DFT results

| Compound | Space group | System | Functional | Remark | Result | measured |
|---|---|---|---|---|---|---|
| GaInTe2(11-20) surface | R-3m, #166 | slab thickness = 8.5 Å | DFT (r2SCAN) | - | workfunction 4.68 eV | - |
| LuS6V | Pm, #6 | isolated sheet, number of layers: 2 | PBE+D3(BJ) | - | computed energy gap 0.00 eV | - |
| Na3S2SbSe2 | Fmm2, #42 | - | PBE0 | doubtful: it includes the strain energy of another functional's geometry | ΔH_mix relative to Na3SbS4 (I-43m) and Na3SbSe4 (I-43m) -3.768 meV/atom | - |
| InN2P | P3m1, #156 | isolated sheet, number of layers: 4 | PBE+D3(BJ) | doubtful | cleavage energy 0.36 J/m^2 | - |
| SnSSe | P21/m | neutral S-on-Sn antisite, 24-atom cell | HSE06@PBE | - | computed largest eigenvalue gap in the neighborhood of the Fermi level 1.307 eV; computed HOMO-LUMO energy gap ΔEHL 1.307 eV | SnSSe (alloy, P-3m1): band gap 1.59 eV (nanostructure, diffuse reflectance) |
| MoSeTe | - | isolated sheet | DFT-LDA | doubtful | VBM depth below vacuum 5.75 eV | - |
| MoReS2Se2 | Cm, #8 | isolated sheet, number of layers: 2 | PBE+D3(BJ) | - | near-Fermi-level density of states (DOS, window half-width ≈ 0.2 eV) 0.445 states/eV per atom | - |
| cupric telluride | - | substitutional Se impurity at the Te site in a sheet, 1-in-16 replacement | DFT (PBEsol) | - | near-Fermi-level density of states (DOS, window half-width ≈ 0.4 eV) 0.331 states/eV per atom | - |
| Ge4Si3Sn | Amm2, #38 | substitutional C impurity at the Ge site (next to 2 Si and 2 Sn), 1-in-16 replacement | DFT (PBE) | doubtful | ΔE_sub 0.97 eV | - |
| Cd4HgS5 | Cm | N substituting for S (site 3 of 5), 1 in 15 | DFT (PBE) | - | ΔE_sub 3.73 eV | - |
| SiSn | F-43m, #216 | - | GFN1-xTB (tight binding) | - | Hill-averaged shear modulus GH 23.53 GPa; E_VRH 62.84 GPa; mixing energy relative to Si and Sn in the Fd-3m structure 230.7 meV/atom; Poisson's ratio (Hill) 0.335; polycrystalline longitudinal sound velocity 4.625 km/s; transverse wave speed cT in a polycrystalline solid 2.302 km/s | - |
| LuSi2NbO8 | I-4m2 | - | HSE06@PBE | - | computed energy gap 4.95 eV | - |
| Cd5MgS5Se(10-10) surface | P31m, #157 | slab thickness = 18.6 Å | DFT (PBEsol) | - | VBM depth below vacuum 6.06 eV | - |
| GeO4Si(1 0 0) surface | P-42_1m, #113 | slab thickness = 8.7 Å | MACE-MPA-0 (machine-learned potential) | - | surface formation energy 0.95 J/m^2 | - |
| AgBr2Cu | P-4m2, #115 | neutral antisite Ag on the Cu sublattice, calculated in a cell of 32 atoms | PBE0 | - | computed largest eigenvalue gap in the neighborhood of the Fermi level 2.684 eV; computed HOMO-LUMO energy gap ΔEHL 2.684 eV | - |
| t-zirconium(IV) oxide(1 0 0) surface | - | slab thickness = 5.4 Å | SevenNet-l3i5 (machine-learned potential) | - | surface formation energy 1.53 J/m^2 | ZrO2 (tetragonal, P42/nmc): mean surface energy 0.9 J/m² (nanostructure, surface enthalpy, nanocrystalline samples, area from XRD crystallite size, oxide melt solution calorimetry) |
| nickel monosilicide(0 1 0) surface | Pmmn, #59 | slab thickness = 9.8 Å | LDA (VWN) | doubtful: it includes the strain energy of another functional's geometry | surface formation energy 2.04 J/m^2 | - |
| Bi6TeSe5 | P3m1 | neutral Se-on-Bi antisite (site 1 of 6), 36-atom cell, from the pure elements | PBE+D3(BJ) | - | defect formation enthalpy ΔHf -0.38 eV | - |
| fcc metallic silver(1 1 0) surface | - | slab thickness = 5.7 Å | DFT-LDA | - | surface formation energy 1.37 J/m^2 | Ag (Fm-3m): mean surface energy 1.14 J/m² (crystal-vapour) |
| fcc copper | - | substitutional Fe, 1-in-27 replacement | DFT (PBE) | - | mean dopant–neighbour distance over the 12 closest atoms 2.576 Å | - |
| scandium sesquioxide | R-3c, #167 | - | DFT (PBEsol) | - | volume per atom 11.5 Å^3/atom | Sc2O3 (Ia-3): volume 11.80 Å³/atom (diffraction) |
| LaNi2P2(1 0 0) surface | I4/mmm, #139 | slab thickness = 5.9 Å | DFT (r2SCAN) | - | surface formation energy 1.40 J/m^2 | - |
| MoO6W | Amm2, #38 | isolated sheet, number of layers: 2 | DFT-LDA | doubtful | workfunction 8.96 eV | - |
| beta-tellurium(VI) oxide(11-20) surface | - | slab thickness = 12.6 Å | DFT (PBE) | - | EA 8.41 eV | - |